* CsPb2InO6 in C2/m: HSE06 bulk modulus in HSE06 45 GPa, shear modulus in HSE06 19 GPa, Young's modulus in HSE06 51 GPa
* Li5Mo6O12 in P-1: r²SCAN+U density 5.40 g/cm³, energy above competing phases 36 meV/atom
* Hg3F2 in Cmce: r²SCAN with spin-orbit coupling spin splitting at the valence edge in r2SCAN 0.000 meV, Rashba coefficient of the valence edge in r2SCAN 0.00 eV Å, spin splitting at the conduction edge in r2SCAN 0.000 meV, Rashba coefficient of the conduction edge in r2SCAN 0.00 eV Å, valley splitting of the valence edge in r2SCAN 0.000 meV
* Li2TlBO3 in P-1: r2SCAN formation energy -2.07 eV/atom
* NiMnSe2 in P-3m1: r2SCAN largest atomic moment 4.23 μB, magnetisation 0.49 T, lead of parallel spins over the best other order 108.6 meV per magnetic atom
* Cs5PdP2 in Cmcm: r2SCAN density 2.85 g/cm³, energy above competing phases 54 meV/atom, cohesive energy 2.14 eV/atom, states at Fermi level 0.66 per eV per atom
* NaNiBO3 in P2_13: r²SCAN+U shear modulus 31 GPa, Young's modulus 80 GPa
* LiLaAg2P2 in P-3m1: HSE06 computed band gap 0.53 eV
* Rb10Li4Fe5O20 in Cmc2_1: r²SCAN+U density 3.73 g/cm³, energy above competing phases 43 meV/atom
* FeVI in P-3m1: r²SCAN+rVV10 formation energy -0.14 eV/atom
* Sc2Bi in I4/mmm: r2SCAN volume 24.2 Å³/atom
* CoNi2Be4B3 in Cmc2_1: PBE bulk modulus 200 GPa
* Na5Be2B3O9 in P1: a learned potential, which relaxed it where DFT didn't volume, as a learned potential alone relaxes it 10.20 Å³ per atom, formation energy, as a learned potential alone relaxes it -2.514 eV per atom, energy above rivals, as a learned potential alone relaxes it 53 meV per atom
* La2HfN2Se2 in I4/mmm: an optimally tuned hybrid (PBE-based) tuned share of exact exchange at short range 30.6 %, spread of the Wannier function that it's tuned on 3.00 Å²
* nitratine (sodium nitrate): PBE volume 13.2 Å³/atom; vs observed: volume 12.48 Å³/atom (293 K, diffraction)
* KCdP in P-6m2: r2SCAN formation energy -0.47 eV/atom